PtCaH₄(100) (#71), 11.6 Å thick film by TM -> theoretical minimum direct band gap 1.676 eV
lanthanum scandate(11-20) (#187), 8.9 Å thick film by LDA -> theoretical minimum direct band gap 1.301 eV; vs measured: bulk LaScO3 (Pnma): band gap = 6.0 eV (onset of optical conductivity)
Au₂KRb(010) (#38), 4.7 Å thick film by HSEsol -> theoretical minimum direct band gap 0.432 eV
GaAl3N2P2 (Cm), (010) surface, 8.6 Å film by HSE06 -> theoretical minimum direct band gap 1.941 eV
germanium ditelluride(110) (#122), 10.3 Å thick film by LDA -> theoretical minimum direct band gap 0.464 eV
ZnHg₃Se₂Te₂(11-20) (#160), 4.4 Å thick film by HISS -> theoretical minimum direct band gap 2.444 eV
HfGeO4 (I41/a), (101) surface, 8.8 Å film by r2SCAN+rVV10 -> theoretical minimum direct band gap 4.059 eV
AgScP₂Se₆ (#163) by HSE06+D3 -> theoretical minimum direct band gap 2.634 eV
Pb₂Mg₂Se₃Te (#1) by HSE06 -> theoretical minimum direct band gap 1.966 eV
lithium orthoantimonate(010) (#13), 12.2 Å thick film by EV93 -> theoretical minimum direct band gap 2.297 eV
In2GaPSb2 (P3m1), (11-20) surface, 6.5 Å film by HSEsol -> theoretical minimum direct band gap 1.027 eV
Sc₂Sr₂O₅ (#12) by r2SCAN -> theoretical minimum direct band gap 4.393 eV